When HfS₂ (space group Ibam, no. 72) is calculated with HSE06, the calculated energy band gap is 2.02 eV. As measured, HfS2 (1T layered, P-3m1) has a band gap of 2.0 eV.